When Br₆Rb₂Se (space group Fm3̄m) is calculated with rev-vdW-DF2, the energy required to release solid Br is 0.37 eV per Br atom. We ran r²SCAN with spin-orbit coupling on Br₄NbOTl (space group P4) and found that its bandgap computed using r2SCAN with SOC is 1.78 eV. We ran r²SCAN on CrPTi (space group Pnma) and found that its magnetization M is 0.00 Bohr magnetons per atom. When MoSiZr (space group Pnma) is calculated with r²SCAN, the mass density is 7.07 g/cm3, the energy above the convex hull of competing phases is -61 meV/atom, the E_coh per atom is 6.09 eV/atom and the Fermi-level density of states is 0.42 per eV per atom. We ran r²SCAN+rVV10 on TiSI (space group Pmmn) (remark: the magnetic order is undecided) and found that its largest atom-resolved magnetic moment is 0.29 μ_B, its saturation magnetization is 0.00 T, its abs(P(E_F)) is 0.0 % and its magnetic energy difference ΔE = E_other − E_FM (lowest-energy other order) is -3.7 meV per magnetic atom. We ran G0W0 with spin-orbit coupling on Cd₂Se₃Tl (space group P1) and found that its theoretical E_gap is 2.03 eV. We ran r²SCAN on Cr₂N₃P (space group Cmc2₁) and found that its cell volume per atom is 10.4 Å^3/atom. We ran r²SCAN+U on CoPtO3 (space group R-3) and found that its theoretical E_gap is 2.09 eV. When O₄TaTc (space group P1̄) (non-spin-polarized) is calculated with r²SCAN, the formation energy per atom is -2.30 eV/atom. When HoO(OH) (space group Pmn21) is calculated with r²SCAN, the formation energy per atom is -2.86 eV/atom. When Co₂O₅Rb₃ (space group C2/m) is calculated with r²SCAN+U, the theoretical lowest direct bandgap is 1.49 eV. When Mo₅P₃S₂ (space group P6̄m2) is calculated with GGA-PBE, the theoretical E_gap is 0.00 eV. We ran an independent-particle absorption spectrum (r²SCAN, shifted to HSE06's gap) on B₂ClLaO₄ (space group C2) (gap: HSE06, wavelength: 589, thickness: 500) and found that its Abbe coefficient is 58.3. We ran r²SCAN on F₄KSc (space group Amm2) and found that its mass density is 2.56 g/cm3. When S2Ta (2s, P63/mmc) is measured, the density is 6.93 g/cm³ (x-ray). When S2Ta (phase not stated) is measured, the cohesive energy is 5.87 eV per atom. We ran GGA-PBE on S₂Ta (space group P6₃/mmc) (non-spin-polarized) and found that its mass density is 6.01 g/cm3, its E_coh per atom is 5.82 eV/atom and its Fermi-level density of states is 0.81 per eV per atom. We ran r²SCAN on L21 Fe₂SnTi (non-spin-polarized) and found that its formation energy per atom is -0.07 eV/atom. When CrCu₂FeO₄ (space group P2/m) is calculated with r²SCAN+U (remark: the magnetic order is undecided), the largest atom-resolved magnetic moment is 3.98 μ_B, the saturation magnetization is 0.26 T and the magnetic energy difference ΔE = E_other − E_FM (lowest-energy other order) is -19 meV per magnetic atom. We ran HSE on AgF₄Lu (space group Cm) and found that its cell volume per atom is 12.8 Å^3/atom. When HgCdTe2 (space group P212121) is calculated with r²SCAN+rVV10, the modulus of rigidity is 11 GPa and the modulus of elasticity is 28 GPa. When MnPtTi (space group P4/nmm) is calculated with r²SCAN, the magnetic energy difference ΔE = E_other − E_FM (lowest-energy other order) is -309 meV per magnetic atom. When B₂Li₂O₅Zn (space group Cmc2₁) (gap: HSE06, wavelength: 589, thickness: 500) is calculated with r²SCAN with independent particles and HSE06's gap, where absorption reaches 1 per μm (remark: by direct transitions alone, 0.75 eV above the indirect gap), the photon energy at which the absorption coefficient reaches 1 μm⁻¹ is 5.83 eV. When AsCl₃Tl₆ (space group R3̄c) is calculated with HSE, the theoretical lowest direct bandgap is 0.51 eV. When As₂CuLaZn (space group P3m1) is calculated with HSE, the theoretical E_gap is 0.46 eV. We ran GGA-PBE on EuLa₂Rh₂Te₂ (space group R3̄m) and found that its largest atom-resolved magnetic moment is 6.80 μ_B, its saturation magnetization is 0.39 T, its abs(P(E_F)) is 83 % and its magnetic energy difference ΔE = E_other − E_FM (lowest-energy other order) is 1 meV per magnetic atom. As measured, Cs2Te (Pnma) has a formation enthalpy of -363 kJ/mol (at 298.15 K, by solution calorimetry). When Cs₂Te (space group Pnma) is calculated with r²SCAN, the formation energy per atom is -1.24 eV/atom. When Bi₃LiMg₃Sr (space group R3m) is calculated with HSEsol, the cell volume per atom is 29.0 Å^3/atom. When AlLi₃Ni₂O₆ (space group C2/m) (double counting: following, kelvin: 600) is calculated with PBEsol+DMFT at 600 K, the relative spectral weight of the magnetic ions at the poorer edge of that gap is 0.0 %. We ran r²SCAN on LiLu₂NS₂ (space group P3̄m1) and found that its theoretical lowest direct bandgap is 2.26 eV. We ran r²SCAN on AlAu₂Mn₂ (space group I4/mmm) and found that its magnetization M is 0.00 Bohr magnetons per atom. When LaRu₄Sb₁₂ (space group Im3̄) is calculated with r²SCAN, the mass density is 8.18 g/cm3, the energy above the convex hull of competing phases is -28 meV/atom, the E_coh per atom is 3.92 eV/atom and the Fermi-level density of states is 0.49 per eV per atom. We ran GGA-PBE on BeMnO₄Si (space group I4̄) and found that its mass density is 3.38 g/cm3 and its E_coh per atom is 5.87 eV/atom. When In₂Rh₅Sc₃ (space group R3̄m) is calculated with r²SCAN, the formation energy per atom is -0.95 eV/atom.